rhombohedral AgNO3 (space group R-3c, #167), +1.5% shear strain between [0001] and [11-20] by r2SCAN -> lowest optical phonon at the zone centre (negative if imaginary) -45.88 cm⁻¹, mean electronic relative permittivity 3.477, long-wavelength refractive index (mean over directions) 1.865; vs experimental value: unstrained AgNO3 (Pbca): refractive index 1.729 (at 589 nm)
rhombohedral AgI3 (space group R-3m, #166) by vdW-DF-cx (remark: doubtful: it relaxed to a cell whose proportions differ from the given one's by over 8%) -> formation energy -0.60 eV per atom
orthorhombic Li3PSe4 (space group Pmn2_1, #31), at 6 GPa by r2SCAN+D3(BJ) -> mean electronic relative permittivity 5.102, long-wavelength refractive index (mean over directions) 2.259
rhombohedral Na3MoO3F3 (space group R3, #146) by PBEsol (remark: without LO-TO splitting) -> highest zone-center phonon 900 cm⁻¹
hexagonal CsNaTe (space group P-6m2, #187) by vdW-DF-cx -> lowest optical phonon at the zone centre (negative if imaginary) 52.05 cm⁻¹
MnAu5 (space group P-62m), at 3 GPa by PBEsol+DMFT -> largest lasting moment of a d shell in the paramagnet 3.909 μB, largest instantaneous moment of a d shell 3.987 μB
orthorhombic NbRuMo4 (space group Cmm2, #35) by PBEsol -> magnetic moment 0.03 μB per atom
tetragonal ZnAc2O4 (space group I4/mmm, #139) by N12 -> lowest optical phonon at the zone centre (negative if imaginary) 46.38 cm⁻¹
trigonal GaAl2P3 (space group P3m1, #156), at 1.5 GPa by r2SCAN -> lattice constant a 3.844 Å, lattice constant c 9.412 Å, density 2.986 g/cm³, mean distance to the nearest neighbour 2.353 Å, shortest distance from Al to its first shell of neighbours 2.352 Å, longest distance from Al to its first shell of neighbours 2.358 Å
AlSeH (space group P1) by MACE-MPA-0+D3(BJ) (machine-learned potential) -> lowest optical phonon at the zone centre (negative if imaginary) 53.34 cm⁻¹
rhombohedral YCrO3 (space group R-3c, #167), on the lattice of LaCrO3 by SCAN+rVV10 -> magnetic moment 0.60 μB per atom
hcp Co (space group P63/mmc), -2% uniaxial strain along [1-100] by EAM (force field) -> volume 11.1 Å³ per atom; vs experimental value: unstrained Co (P63/mmc): volume 11.07 Å³/atom (diffraction)
D022 TaNi3 (space group I4/mmm) by HSE06 -> density of states within about 0.2 eV of the Fermi level 0.262 states/eV per atom, mean Fermi velocity 6.304 10⁵ m/s
trigonal Cs2RbBr3 (space group P-3m1, #164) by r2SCAN -> electron effective mass 0.39 electron masses
A15 V3Al by PBEsol -> volume 13.4 Å³ per atom
LaCaSi4 (space group P6/mmm) by PBEsol -> resistivity from phonons at 300 K (in the basal plane) 25.61 μΩ cm, resistivity from phonons at 300 K (along c) 70.39 μΩ cm, electron-phonon coupling constant λ 0.696, electrons' mean free path at 300 K 4.723 nm